Computed values

Crystal & Space group & System & Functional & Remark & Result & measured \\
\hline
ordered In$_{0.5}$Al$_{0.5}$As$_{0.75}$Sb$_{0.25}$ & #160 & - & MS1 & - & volume 27 Å³ per atom & - \\
Hf1 O4 Sn1 & #14 & - & GGA-PBEsol & - & bulk elastic modulus 209 GPa & - \\
PtRh & Pmmn & - & r²SCAN & - & mass density 16.99 g/cm3; mean nearest-neighbor separation 2.691 Å; unit cell dimension a 2.739 Å; unit-cell parameter b 3.867 Å; length of lattice vector c 5.500 Å; average distance from the Rh site to its 12 nearest neighbors 2.731 Å & - \\
Br6 Ti1 Tl2 & #12 & - & GGA-PBEsol & - & formation energy from the elements -1.2 eV atom⁻¹ & - \\
A15 Nb3Sn & Pm-3n & -1% uniaxial strain along [111] & rSCAN & - & density of states within about 0.2 eV of the Fermi energy 1.378 states/eV per atom & - \\
Au1 Bi1 O1 Se1 & #67 & using the AuBiOS cell parameters & WC & - & density of states within about 0.2 eV of the Fermi energy 0.044 states/eV per atom & - \\
Cu1 O2 Tl1 & #166 & - & MACE-MPA-0 (machine-learned potential) & - & lowest q = 0 optical phonon frequency ν$_{opt}$ (minus sign if imaginary) 92.28 cm⁻¹ & - \\
TaVNbRu & Imma & - & optPBE-vdW & - & volume 16 Å³ per atom & - \\
Hf3 Mo1 & #71 & using the Ti$_3$Mo cell parameters & GGA-PBEsol & - & lowest q = 0 optical phonon frequency ν$_{opt}$ (minus sign if imaginary) 49.65 cm⁻¹ & - \\
Cd2 Mg1 Se6 Zn3 & #1 & - & MACE-MPA-0 (machine-learned potential) & - & lowest q = 0 optical phonon frequency ν$_{opt}$ (minus sign if imaginary) 40.96 cm⁻¹ & - \\
BaPdAlSi2 & I-4m2 & on the lattice of CaPdAlSi2 & r2SCAN+rVV10 & - & density of states within about 0.2 eV of the Fermi energy 0.238 states/eV per atom & - \\
Ag3 Nb1 O4 & #44 & - & r²SCAN & doubtful: it relaxed to a cell whose proportions differ from the given one's by over 8% & calculated energy band gap 0.6 eV & - \\
Ag2 S4 Si1 Zn1 & #31 & - & LDA+U & - & calculated lowest direct bandgap 1.234 eV & Ag2 S4 Si1 Zn1 (Pc): optical gap = 3.28 eV (at an unstated temperature, by diffuse reflectance spectroscopy) \\
Al1 Cu1 Ni1 & #44 & - & GGA-PBEsol & without LO-TO splitting & top zone-centre optical mode 312 cm⁻¹ & - \\
Al1 Cu1 Ir1 Nb1 & #216 & - & r²SCAN & - & formation energy from the elements -0.6 eV atom⁻¹ & - \\
D019 Fe$_3$Sn & #194 & biaxial ε$_∥$ = +2.4%, (0001) plane & r²SCAN & - & unit cell dimension a 5.614 Å; length of lattice vector c 4.288 Å; mass density 8.123 g/cm3; mean nearest-neighbor separation 2.573 Å; shortest Sn–X distance (X in the first shell) 2.799 Å; longest Sn–X distance (X = first-shell neighbor) 2.813 Å & unstrained Fe3Sn (Ni3Sn type (D0_19), P63/mmc): a = 5.458, c = 4.361 Å (X-ray diffraction) \\
ordered Rb$_{0.5}$Cs$_{0.5}$ZnAs$_{0.5}$P$_{0.5}$ & #12 & - & PET-MAD-S 1.6 (machine-learned potential) & - & formation energy from the elements -0.6 eV atom⁻¹ & - \\
Mo1 Ru2 & #187 & - & vdW-DF3-opt2 & - & volume 14 Å³ per atom & - \\
LiAuC2 & P-6m2 & - & LDA & without LO-TO splitting & top zone-centre optical mode 2052 cm⁻¹ & highest zone-centre phonon = 1998 cm⁻¹ (Raman) \\
Cl6 In1 Sr2 Tl1 & #146 & - & GGA-PBEsol & - & orientationally averaged electronic relative permittivity ε$_r$,∞ 3.250; orientationally averaged refractive index in the long-wavelength limit 1.803; n$_e$ − n$_o$ -0.022 & - \\
AgCuF6 & R-3 & +2.4% biaxial strain in the (11-20) plane & r²SCAN & - & volume 13 Å³ per atom & - \\
ordered Cs$_{0.5}$Rb$_{0.5}$In$_{0.5}$Ga$_{0.5}$O$_2$ & #82 & under 9 GPa & MN15-L & - & calculated lowest direct bandgap 3.368 eV & - \\
Li1 Rh1 Sb1 Y1 & #216 & - & r²SCAN & - & mass density 7.332 g/cm3; mean nearest-neighbor separation 2.867 Å; unit cell dimension a 6.622 Å; average distance from the Y site to its 8 nearest neighbors 2.867 Å & - \\
C6 Hf3 Nb1 Ta2 & #164 & - & HSE12+SOC & - & calculated energy band gap 0.0 eV & - \\
Ca1 Cu4 P2 & #166 & - & r²SCAN & - & formation energy from the elements -0.5 eV atom⁻¹ & - \\
Cs3 O2 S2 Ta1 & #44 & - & rev-vdW-DF2 & - & calculated energy band gap 2.8 eV & - \\
F2 O2 Pd1 & #2 & - & GW (G0W0 from r2SCAN) & - & calculated energy band gap 2.4 eV & - \\
ordered Cd$_{0.5}$Hg$_{0.5}$S & #122 & - & HSE & - & calculated energy band gap 1.2 eV & - \\
Al1 B1 P2 & #156 & under 2.5 GPa & LC-ωPBE & doubtful: the step to a band edge, which was taken from another method's bands, may not hold here & calculated energy band gap 5.6 eV & - \\
ordered Zr$_{0.5}$Hf$_{1.5}$Ta & #123 & - & MS1 & - & calculated energy band gap 0.0 eV & - \\
La2 Zn1 & #63 & - & GGA-PBEsol & - & bulk elastic modulus 40 GPa & - \\
Co3 V1 Zn2 & #123 & - & SOGGA & - & volume 11 Å³ per atom & - \\